DFT results

With r²SCAN, we obtain for a thin film exposing the (110) face of Ti$_2$NbRu$_3$ (slab thickness ca. 9 Å, Miller indices {110} in the underlying cubic lattice, Ir substitution at the outermost Ru positions) a work function Φ of 4.46 eV. Calculations on a nanosheet of monoclinic VSnS$_4$ (space group #13) (2-layer slab) with r2SCAN+D3(BJ) yield a highest spin moment of any atom of 1.142 μB. With LDA, we obtain for a S$_\text{Pb}$ (q = 0) center (site 1 of 4) in monoclinic Pb$_4$Sn$_3$S$_5$Se$_2$ (space group #8) (pure-element reservoirs, 42-atom supercell) (remark: doubtful: it includes the strain energy of another functional's geometry) an E$_f$ of 1.87 eV. Calculations on a V$_\text{Al}$ (q = 0) center (site 1 of 3) in tetragonal TiCu$_2$Al (space group #99) (48 atoms per supercell) with SOGGA yield an electronic density of states near the Fermi level (within about 0.4 eV) of 0.494 states/eV per atom. With GGA-PBEsol, we obtain for the (1 1 0) surface plane of tetragonal Ti$_3$FeRh$_2$ (space group #123) (6.2 Å thick film) a work function Φ of 4.45 eV. With GGA-PBEsol, we obtain for P substituting for C in Ti2CO (space group I41/amd) (1 in 8) a substitution energy of 1.85 eV. With rVV10, we obtain for a Se$_\text{Te}$ (q = 0) center (site 1 of 2) in hexagonal W$_2$MoSe$_2$Te$_4$ (space group #187) (pure-element reservoirs, 36-atom supercell) an E$_f$ of -0.73 eV. With GGA-PBEsol, we obtain for a Cl$_\text{O}$ center (4-fold site) in orthorhombic ZnVO$_3$ (space group #63) (substituted fraction x = 1/18) a net spin magnetization integrated over the cell of 6.95 μB and a highest spin moment of any atom of 0.998 μB. With r²SCAN, we obtain for the (1 0 0) surface plane of orthorhombic cobalt monosilicide (space group #62) (5.3 Å thick film) a magnetic moment per atom of 0.56 μ_B/atom. With r²SCAN, we obtain for an Au$_\text{Co}$ center (site 2 of 2) in orthorhombic RuCo$_3$Si$_8$ (space group #69) (substituted fraction x = 1/6) a cell parameter a of 7.557 Å, a lattice constant b of 7.517 Å, a cell length c of 11.49 Å, an average distance from the impurity site to the 8 nearest atoms of 2.556 Å and a volumetric strain based on volume per atom of 3.761 %. With SOGGA, we obtain for a Cd$_\text{Ga}$ center in orthorhombic GeGa$_2$O$_4$ (space group #40) (substituted fraction x = 1/12) a net spin magnetization integrated over the cell of 0.999 μB and a highest spin moment of any atom of 0.316 μB. Calculations on Mg5SeTe4 (space group I-4m2) with LMBJ yield an orientationally averaged effective hole mass (harmonic average) of 0.643 m₀. Calculations on the (1 1 0) surface plane of cubic CmO$_2$ (space group #225) (9.5 Å thick film) with r²SCAN (remark: doubtful: it includes the strain energy of another functional's geometry) yield a surface energy of 1.23 J/m². With LDA, we obtain for a Hf$_\text{Ba}$ center (4-fold site) in palmierite-type Ba$_3$Nb$_2$O$_8$ (substituted fraction x = 1/6) (remark: doubtful: it includes the strain energy of another functional's geometry) a substitution energy of 3.99 eV. Calculations on a (110) film of YScIrZn (about 10 Å thick, with Lu for the outermost Sc) with GGA-PBEsol yield a work function Φ of 3.39 eV. Calculations on a Sb$_\text{Zr}$ center in triclinic Hf$_2$ZrS$_4$Se$_2$ (space group #1) (substituted fraction x = 1/4) with LDA (remark: doubtful: it includes the strain energy of another functional's geometry) yield a substitution energy of 4.43 eV. With HSE, we obtain for Ga4B3As7 (space group Cm) a theoretical largest spacing between adjacent energy levels near the Fermi level of 0.947 eV and a theoretical HOMO-LUMO energy gap ΔE$_{HL}$ of 0.947 eV. Calculations on the (0 1 0) surface plane of monoclinic Rh$_2$CuAl$_8$ (space group #12) (6.8 Å thick film) with LDA yield a work function Φ of 4.58 eV. Calculations on a neutral Cs interstitial in CsHgAlF6 (space group P312) (27-atom cell) with LDA yield a net spin magnetization integrated over the cell of 0.993 μB and a highest spin moment of any atom of 0.368 μB. Calculations on a nanosheet of monoclinic HfSn$_3$S$_5$Se$_3$ (space group #6) (2-layer slab) with r2SCAN+rVV10+SOC (remark: doubtful) yield an ionization potential of 6.29 eV. Calculations on a sheet of PdGeSe4 (space group P2/m) (1 layer) with rVV10 yield a ΔE$_f$ of -0.08 eV atom⁻¹. With r²SCAN, we obtain for tetragonal VZnGa$_2$ (space group #119) (remark: doubtful: it includes the strain energy of another functional's geometry) a ΔE$_f$ of -0.15 eV atom⁻¹. Calculations on half-Heusler CePtBi with GGA-PBEsol yield a magnetic moment per atom of 0.32 μ_B/atom. Calculations on orthorhombic La$_2$Au (space group #62) with HISS yield an electronic density of states near the Fermi level (within about 0.4 eV) of 0.716 states/eV per atom. With MACE-MPA-0 (machine-learned potential), we obtain for rhombohedral Zr$_4$CuC$_2$N (space group #166) an isotropic shear modulus μ (Hill approximation) of 91.89 GPa, a Hill-averaged Young's modulus of 231.1 GPa, an elastic stiffness constant C$_{11}$ of 331.9 GPa, an elastic stiffness constant C$_{12}$ of 104.6 GPa, an elastic stiffness constant C$_{13}$ of 85.31 GPa and an elastic stiffness constant C$_{33}$ of 236.5 GPa. With HSE, we obtain for the (1 0 0) surface plane of orthorhombic ordered PbSe$_{0.5}$Te$_{0.5}$ (space group #59) (13.3 Å thick film) a theoretical direct band gap of 1.132 eV. As measured, bulk PbSe0.5Te0.5 (alloy, Fm-3m) has a band gap of 0.3 eV (300 K, optical gap). With r2SCAN+SOC, we obtain for the (1 1 0) surface plane of tetragonal BaIr$_8$P$_4$ (space group #87) (14.6 Å thick film) a theoretical energy gap of 0.00 eV. Calculations on a Cu$_\text{Pt}$ center in tetragonal Ru$_2$PtGa$_4$ (space group #139) (substituted fraction x = 1/4) with GGA-PBEsol yield an electronic density of states near the Fermi level (within about 0.4 eV) of 0.394 states/eV per atom. With DD-RSH-CAM, we obtain for c-indium sesquioxide a theoretical largest spacing between adjacent energy levels near the Fermi level of 3.708 eV and a theoretical HOMO-LUMO energy gap ΔE$_{HL}$ of 3.708 eV. In experiments on it, the band gap is 2.72 eV (single crystal, indirect, optical absorption). With WC, we obtain for the (0 1 0) surface plane of monoclinic Y$_2$Rh$_2$Zn (space group #15) (8.0 Å thick film) (remark: doubtful: it includes the strain energy of another functional's geometry) a surface energy of 1.72 J/m². With HSE, we obtain for the (0001) surface plane of rhombohedral ZrTi$_6$Ge$_4$ (space group #166) (14.0 Å thick film) a theoretical energy gap of 0.00 eV. Calculations on the (0 0 1) surface plane of tetragonal Ba$_2$NiO$_4$ (space group #139) (19.3 Å thick film) with r²SCAN yield an electronic density of states near the Fermi level (within about 0.2 eV) of 0.924 states/eV per atom.